- Pt2CuZn [I4/mmm]: DFT (PBEsol) bulk modulus K 214 GPa
- Ba₂MnZn₂Sb₂O₂ [I4/mmm]: DFT (PBEsol) computed Eg 0.0 eV
- Ca₂Os₂SiGeC [Cm]: r²SCAN+SOC enthalpy of formation -0.5 eV/atom
- KTlSi [P-6m2]: GAM density of states within about 0.2 eV of the Fermi energy 0.098 states/eV per atom, VRH shear modulus G 13.67 GPa, polycrystalline Young's modulus (Hill) 33.90 GPa, elastic constant C11 70.29 GPa, elastic constant C12 21.89 GPa, elastic constant C13 1.77 GPa
- ordered Mg₀.₅Hg₀.₅Si₀.₅Ge₀.₅P₂ [I-4]: DFT (PBEsol) average electron effective mass 0.26 mₑ
- GaAl₂P₃ [Immm]: rev-vdW-DF2 density of states within about 0.2 eV of the Fermi energy 0.443 states/eV per atom
- α-CO [P2₁3]: DFT (LDA) (remark: without LO-TO splitting) highest Γ-point phonon frequency 2212 cm⁻¹ [measured: highest zone-centre phonon 2139 cm⁻¹ (Raman scattering)]
- GaGeAs [R-3m]: DFT (PBEsol) enthalpy of formation -0.1 eV/atom
- Ba₂PdCu [R3m]: optPBE-vdW lowest q = 0 optical phonon frequency ν_opt (minus sign if imaginary) 51.92 cm⁻¹
- Cu2InSbO6 [R3]: DFT (PBEsol) net magnetization 0.2 μB/atom
- RbY₂InS₄ [P-6m2]: hybrid DFT (HSE06) volume per atom 27 Å^3/atom
- CuRh₂ [P-3m1]: DFT (PBEsol) (remark: doubtful) resistivity ρ at 300 K 6 μΩ cm
- Ba₂IrPtO₆ [Fm-3m]: PET-OMat-S (machine-learned potential) (remark: not the ground state) bulk modulus K 135 GPa
- PNO [Cc]: PET-OMAD-S (machine-learned potential) average lattice thermal conductivity at 300 K 37.77 W/(m K), average lattice thermal conductivity of the isotopically pure crystal at 300 K 37.81 W/(m K)
- IrCoCuAl [F-43m]: SOGGA11 volume per atom 13 Å^3/atom
- TiRuAuPt [Pmmm], in the TiRuIrPt lattice: DFT (PBEsol) density of states within about 0.2 eV of the Fermi energy 0.648 states/eV per atom, mean Fermi velocity ⟨vF⟩ 3.491 10⁵ m/s, orientationally averaged unscreened plasma frequency 4.370 eV, ρ0λ averaged over transport directions 10.82 10⁻¹⁶ Ω m²
- MgHfRuCu [F-43m]: hybrid DFT (HSE06) bulk modulus K 137 GPa
- TaNb₅Cd₃Ag [Amm2]: PET-MAD-S 1.6 (machine-learned potential) volume per atom 19 Å^3/atom
- KScCdF₆ [P312]: r²SCANh computed minimum direct energy gap 7.059 eV
- ZrGeO₄ [I4₁/a], (001) plane strained biaxially by +1.5%: v2-sregTM computed Eg 4.0 eV
- Cu₂CdPbS₂Se₂ [C2]: DFT (r2SCAN) volume per atom 24 Å^3/atom
- Y₂MnRe₃Al₄C₂ [Fmmm]: r²SCAN+rVV10 density of states within about 0.4 eV of the Fermi energy 0.431 states/eV per atom, near-EF spin polarization -9.72 %, largest local spin magnetic moment μ_spin 2.386 μB
- HgMoO₄ [C2/c], +2.4% equibiaxial strain in (100), other strain components zero: DFT (r2SCAN) (remark: without LO-TO splitting) highest Γ-point phonon frequency 935 cm⁻¹
- Zn5SnSi [P4/mmm], on the lattice of Pd5SnSi: DFT (r2SCAN) nearest-neighbor distance averaged over all atoms 2.564 angstrom, average first-shell bond length around the Zn site 2.678 angstrom
- RhCuAl₂ [Fm-3m]: DFT (PBEsol) volume per atom 13 Å^3/atom
- BaYPd2P2 [P-3m1]: DFT (r2SCAN) product of resistivity and electron mean free path along the c direction 1178 10⁻¹⁶ Ω m²
- Ag₃Pt₅ [Amm2]: r²SCAN-L density of states within about 0.4 eV of the Fermi energy 0.828 states/eV per atom
- V₃N₂ [R-3c]: hybrid DFT (HSE06) lowest q = 0 optical phonon frequency ν_opt (minus sign if imaginary) 203.9 cm⁻¹
- SrTiSi₂O₇ [Cmcm], uniaxial ε_[001] = +1.5%, ε⊥ = 0: DFT (r2SCAN) (remark: without LO-TO splitting) highest Γ-point phonon frequency 1244 cm⁻¹
- infinite-layer SrCuO₂ [P4/mmm], uniaxial ε_[110] = +3.6%, ε⊥ = 0: HISS computed Eg 0.0 eV [measured: unstrained SrCuO2 (Cmcm): band gap 1.42 eV (single crystal, 300 K, polarized absorption)]
- Hf₂TiS₃Se₂Te [Cm]: optB88-vdW (remark: doubtful: it includes the strain energy of another functional's geometry) enthalpy of formation -1.4 eV/atom
- Li₂TiO₃ [Imm2]: optB88-vdW enthalpy of formation -3.1 eV/atom [measured: Li2TiO3 (C2/c): formation enthalpy -1670.7 kJ/mol, or -2.8859 eV/atom (298.15 K)]